Computed values

| formula | symmetry | system | experimental value | method | remark | result |
|---|---|---|---|---|---|---|
| K2PtBr6 | Fm-3m | at 2 GPa | - | GW (G0W0@PBE) | - | calculated bandgap energy 2.26 eV |
| TiSiC2 | R3m | - | - | PET-OMAD-S (machine-learned potential) | - | volume per atom 11.6 Å3/atom |
| SiO2 | Pna21 | +2.4% uniaxial strain along [001] | - | non-SCC DFTB (tight binding) | - | E_strain 1.841 meV per atom; uniaxial stress (+ tensile, − compressive) 1.768 GPa |
| ordered CoGe0.25Si0.75 | R3 | - | - | PBEsol | - | volume per atom 10.9 Å3/atom |
| PbZrO3 | Amm2 | +1.6% biaxial strain in the (001) plane | unstrained PbZrO3 (Amm2): volume = 14.36 Å³/atom (diffraction) | LAK | - | volume per atom 15.4 Å3/atom |
| KLaSn2O6 | P4/mmm | -1% biaxial strain in the (110) plane | - | r2SCAN+rVV10 | - | effective mass of electrons 0.25 m0 |
| Mg2Ti3NiC | Fd-3m | - | - | PBE | - | unit cell dimension a 11.78 Å |
| Ba2CaMoO6 | Fm-3m | +1.5% biaxial strain in the (001) plane | unstrained Ba2CaMoO6 (Fm-3m): highest zone-centre phonon = 802 cm⁻¹ (powder, Raman) | PBE | without LO-TO splitting | ω_max(Γ) 762 cm^-1 |
| wurtzite Si0.5Ge0.5 | - | - | - | MS2 | - | energy per atom referenced to the P3m1 structure 15.69 meV per atom |
| MgFe2O4 | I41/amd | -1.6% uniaxial strain along [100] | unstrained MgFe2O4 (spinel, Fd-3m): saturation moment per atom = 0.157 μB (extrapolated to 0 K) | PBEsol | - | net spin moment 0.01 μB/atom |
| Cs4HfZrI12 | R-3m | - | - | PBEsol | doubtful | directionally averaged hole effective mass (harmonic mean) 0.794 m0 |
| TiReTe4 | P-6m2 | - | - | PBE | doubtful | highest spin moment of any atom 0.195 μ_B |
| CuAu-ordered Ga0.5Al0.5As | - | -1% biaxial strain in the (001) plane | - | GFN1-xTB (tight binding) | - | volume per atom 22.6 Å3/atom |
| MnCoNi6 | P4/mmm | - | - | MEAM (force field) | without LO-TO splitting | ω_max(Γ) 317 cm^-1 |
| Sr2AsNbO6 | P4/mmm | - | - | SevenNet-l3i5 (machine-learned potential) | without LO-TO splitting | ω_max(Γ) 601 cm^-1 |
| GeIn2Te4 | - | two-dimensional structure | - | LDA | - | electron work function 5.30 eV |